Calculated properties

PtMgCdSb in F4̄3m, cubic; DFT-PBEsol; volume 19.4 Å³/atom
Sc2SbBi in P63/mmc, +0.5% biaxial strain in the (0001) plane; SevenNet-l3i5 (machine-learned potential); volume 26.6 Å³/atom
CaRuO4 in I41/a, -1% biaxial strain in the (001) plane; DFT-HSE06; volume 12.9 Å³/atom
PbSe in P2₁/m, monoclinic, at 1.5 gigapascals; DFT-PBEsol; volume 29.8 Å³/atom; vs lab value: PbSe (Fm-3m) at ambient pressure: volume = 28.67 Å³/atom (298 K, diffraction)
Ti3MoAl2 in P4/mmm; mBEEF; volume 15.9 Å³/atom
GaTi₂ in P6₃/mmc, hexagonal; DFT (LDA); volume 15.1 Å³/atom; vs lab value: volume = 16.15 Å³/atom (diffraction)
AgLaSrSe₃ in C2/m, monoclinic; PET-OMAD-S (machine-learned potential); volume 27.3 Å³/atom
Zn₄Cd₂SeS₅ in P1, triclinic, uniaxially strained by +2% along [001]; SevenNet-l3i5+D3(BJ) (machine-learned potential); volume 21.9 Å³/atom